We ran DFT (PBEsol) on face-centered cubic Ni and found that its volume per atom is 10.4 A^3/atom. Experiment gives it a volume of 10.94 Å³/atom (diffraction).
We ran DFT (PBE) on ordered Ge0.5Si0.5O2 in I41/amd and found that its E_f is -1.81 eV per atom.
When the (100) surface of HfO2 in Pca21 (7.8 Å film) is calculated with HSEsol, the CBM depth below vacuum is 2.82 eV. As measured, HfO2 (phase not stated) has an electron affinity of 2.5 eV.
We ran rev-vdW-DF2 on a neutral V_Ge center (site 3 of 5) in ordered Ge0.625Si0.375 in P3m1 (32-atom simulation cell) and found that its calculated gap between the highest occupied and lowest unoccupied levels is 0.000 eV.
When a Si_Sb center (5-fold site) in Sb2SSeI2 in Pmn21 (site fraction 1/8) is calculated with PBE+D3(BJ), the unit cell dimension a is 4.043 Å, the b-axis lattice constant is 8.561 Å, the c-axis length is 10.22 Å, the ⟨d⟩ from the doped site to its 5 NNs is 2.627 Å and the relative change in volume per atom is -1.120 %.
When Cd substituting for Ag in RuNiAgAl2 in I4mm (1 in 5) is calculated with DFT (PBEsol), the density of electronic states g(E) within roughly 0.4 eV on either side of the Fermi level is 0.387 states/eV per atom.
We ran PET-OMat-S (machine-learned potential) on a neutral Mg_i center in hcp Mg in P63/mmc (36-atom simulation cell, with respect to the elemental phases) and found that its formation energy is 2.32 eV.
When Ag2CO3 (001) in P21/m (film 4.9 angstroms in thickness) is calculated with DFT (r2SCAN), the mean NN distance is 1.557 Å, the z_max − z_min of the slab's atomic positions is 3.386 Å and the shortest interatomic distance d_min is 1.270 Å.